First-principles data

1. NbWSe4, sheet: r2SCAN+SOC density of electronic states g(E) within roughly 0.2 eV on either side of the Fermi level 0.484 states/eV per atom, average in-plane Young's modulus Y$_{2D}$ 100.2 N/m
2. Ge$_9$Si (R3m): PBE+D3(BJ) (remark: doubtful: it includes the strain energy of another functional's geometry) ΔH$_f$ 0.0 eV per atom
3. InGaSeTe (P$\bar{6}$m2): DFT-HSE06 theoretical smallest direct gap 0.966 eV
4. LiAgFeTe$_2$ (C2/m), at a pressure of 6 GPa: DFT-PBEsol (remark: not the ground state; doubtful) b-axis lattice constant 7.580 Å
5. Sn$_4$S$_3$Se (Imm2), -3% strain applied along the [100] axis: rev-vdW-DF2 E$_{strain}$ 4.799 meV per atom, uniaxial stress σ (positive in tension) -2.004 GPa
6. Na4SbVAs4 (I222): PET-MAD-S 1.6 (machine-learned potential) ΔH$_f$ -0.4 eV per atom
7. theta-alumina, sheared by +3% between the [010] and [100] axes: rigid-ion Morse (force field) E$_{strain}$ 3.098 meV per atom, shear stress 3.707 GPa
8. bismuth triiodide (P$\bar{3}$1m): DFT (LDA) theoretical smallest direct gap 2.061 eV; vs experiment: BiI3 (R-3): smallest direct gap = 1.96 eV (single crystal, spectroscopic ellipsometry)
9. Ge$_5$Si (P3m1): PET-OMat-S (machine-learned potential) (remark: without LO-TO splitting) highest optical phonon frequency at Γ 379 1/cm
10. In6GaPAs6 (R3m): PET-OMat-S (machine-learned potential) isotropic shear modulus μ (Hill approximation) 27.00 GPa, aggregate Young's modulus Y (VRH) 68.73 GPa, C$_{11}$ 89.83 GPa, C$_{12}$ 31.61 GPa, C$_{13}$ 27.31 GPa, C$_{33}$ 101.6 GPa
11. FeCo$_5$Pt$_6$ (Cmmm), biaxial ε$_∥$ = +3%, (001) plane: MACE-MPA-0 (machine-learned potential) E$_{strain}$ 31.27 meV per atom, mean in-plane normal stress in the tension-positive convention 11.81 GPa
12. TaMo (Cmmm): DFT-PBEsol bulk modulus B$_0$ 246 GPa
13. AgCuAl (P3m1), at 9 GPa: DFT (LDA) density of electronic states g(E) within roughly 0.2 eV on either side of the Fermi level 0.283 states/eV per atom, mean carrier speed at the Fermi energy 9.271 10⁵ m/s
14. NbWS$_3$Te (P3m1), biaxial ε$_∥$ = -0.8%, (0001) plane: PBE+D3(BJ) volume 19 Å3/atom
15. Ba$_2$TiSnO$_6$ (P4/mmm): DFT-PBEsol theoretical VBM–CBM gap 2.5 eV
16. NiPdRh$_4$S$_8$ (F$\bar{4}$3m), at a pressure of 3 GPa: DFT-PBEsol density of electronic states g(E) within roughly 0.4 eV on either side of the Fermi level 0.594 states/eV per atom
17. SnNiPF (P4/mmm), at a pressure of 8 GPa: DFT-PBE ΔV/V -9.994 %
18. iron pyroborate (P$\bar{1}$): DFT-r2SCAN net spin moment 0.4 Bohr magnetons per atom
19. Co2Au3In3 (P3m1), +3% uniaxial strain along [0001], other dimensions held: rVV10 ⟨d$_{NN}$⟩ 2.670 Å, minimum first-shell coordination distance d$_{min}$ of Au 2.489 Å, longest Au–neighbour distance in the first coordination sphere 3.082 Å
20. α-silicon nitride (P31c), biaxial ε$_∥$ = +0.8%, (0001) plane: DFT (LDA) cell length a 7.800 Å, cell length c 5.582 Å, ρ$_{calc}$ 3.168 g cm⁻³, ⟨d$_{NN}$⟩ 1.729 Å, minimum first-shell coordination distance d$_{min}$ of Si 1.722 Å, longest Si–neighbour distance in the first coordination sphere 1.749 Å; vs experiment: unstrained Si3N4 (α, P31c): a = 7.753, c = 5.618 Å (X-ray diffraction), density = 3.19 g/cm³
21. NbOS (Cmmm), at 3 GPa: DFT-PBE density of electronic states g(E) within roughly 0.2 eV on either side of the Fermi level 0.523 states/eV per atom
22. ceria (CeO$_2$): DFT-r2SCAN (remark: without LO-TO splitting) highest optical phonon frequency at Γ 436 1/cm; vs experiment: highest zone-centre phonon = 464 cm⁻¹ (cubic fluorite, ceramic, 300 K, Raman scattering)
23. PtIr$_2$NiSi$_4$ (Pm): MACE-MPA-0 (machine-learned potential) volume 14 Å3/atom
24. Au$_3$CuSn$_4$ (P2/m), -1.5% strain applied along the [001] axis: DFT-r2SCAN density of electronic states g(E) within roughly 0.2 eV on either side of the Fermi level 0.319 states/eV per atom, E$_{strain}$ 0.719 meV per atom, uniaxial stress σ (positive in tension) -0.791 GPa